Computed values

ordered NiS0.5Se0.5 in P3m1 / PW91 / mean atomic volume 18 A^3/atom
MnSn in P213 / rev-vdW-DF2 / mean atomic volume 17 A^3/atom
ordered SrZr0.5Hf0.5S3 in P-3m1, external pressure of 4.5 GPa / PET-OMAD-S (machine-learned potential) / mean atomic volume 21 A^3/atom
AlSb in P63/mmc / PBE / mean atomic volume 29 A^3/atom [observed: AlSb (F-43m): volume 28.86 Å³/atom (diffraction)]
CaPb3S2Se2 in R-3m / PBEsol / mean atomic volume 26 A^3/atom
Ge3Si5C4 in Pm / PBE / mean atomic volume 14 A^3/atom
BAl7N8 in Cm / PBEsol / mean atomic volume 10 A^3/atom
zinc-blende NbN in F-43m / RPBE / mean atomic volume 14 A^3/atom [observed: NbN (Fm-3m): volume 10.57 Å³/atom (diffraction)]
ZrO2 in Pca21, +1.6% uniaxial strain along [001] / r²SCAN+rVV10 / mean atomic volume 11 A^3/atom [observed: unstrained ZrO2 (Pca21): volume 11.28 Å³/atom (diffraction)]
AlV in P4/mmm / SevenNet-l3i5 (machine-learned potential) / mean atomic volume 14 A^3/atom
W4K3O12 in Im-3m, external pressure of 16 GPa / r²SCAN / mean atomic volume 12 A^3/atom
InTaSe2 in P-6m2 / PET-OMAD-S (machine-learned potential) / mean atomic volume 23 A^3/atom
ScHfN2 in P4/nmm / r²SCAN / mean atomic volume 11 A^3/atom
W2N in P-31m, (0001)-plane biaxial strain: +2% / PET-OMat-S (machine-learned potential) / mean atomic volume 13 A^3/atom
rock-salt CdTe in Fm-3m / PBEsol / mean atomic volume 27 A^3/atom [observed: CdTe (F-43m): volume 34.01 Å³/atom (diffraction)]
HfGeSi4O12 in C2, external pressure of 6 GPa / PET-OMAD-S+D3(BJ) (machine-learned potential) / mean atomic volume 11 A^3/atom
GeSiO4 in P63, -1% biaxial strain in the (0001) plane / rigid-ion Morse (force field) / mean atomic volume 19 A^3/atom
TiOsP in P-62m, -1% biaxial strain in the (10-10) plane / PET-OMat-S (machine-learned potential) / mean atomic volume 14 A^3/atom
Tl2As2HfS6 in P-3 / PBE / mean atomic volume 27 A^3/atom
In8AgCuMn2 in P422 / MACE-MPA-0 (machine-learned potential) / mean atomic volume 21 A^3/atom
PtZrSe4 in P2/m, external pressure of 1.5 GPa / optB88-vdW / mean atomic volume 23 A^3/atom
HfZr3O8 in C2/m, at 4 GPa / r²SCAN / mean atomic volume 11 A^3/atom
NbGdO4 in Cmmm / MACE-MPA-0 (machine-learned potential) / mean atomic volume 14 A^3/atom
L1₁-ordered CuPt / LDA / mean atomic volume 13 A^3/atom
TaMoSe2Te2 in P3m1 / rev-vdW-DF2 / mean atomic volume 24 A^3/atom
RuHfSr2O6 in P4/mmm / SevenNet-l3i5 (machine-learned potential) / mean atomic volume 13 A^3/atom
YO in F-43m / PBE / mean atomic volume 18 A^3/atom
beta-Si3N4 in P63/m, -2% uniaxial strain along [1-100] / PBEsol+D3(BJ) / mean atomic volume 10 A^3/atom [observed: unstrained Si3N4 (P63/m): volume 10.40 Å³/atom (295 K, diffraction)]
Mo3Ru3P2 in Pm, at 2 GPa / LDA / mean atomic volume 14 A^3/atom
Ga2Au in Fm-3m / PBEsol / mean atomic volume 19 A^3/atom [observed: volume 18.57 Å³/atom (diffraction)]
Cd5ZnSe6 in R3 / PET-MAD-S 1.6 (machine-learned potential) / mean atomic volume 28 A^3/atom
Sn6C5Ge in P3m1 / rev-vdW-DF2 / mean atomic volume 18 A^3/atom